Simulation summary

Ni3Sn-type Al3La (P6_3/mmc) by r²SCAN → bulk modulus K 65 GPa; vs experiment: bulk modulus = 63 GPa (high-pressure equation of state)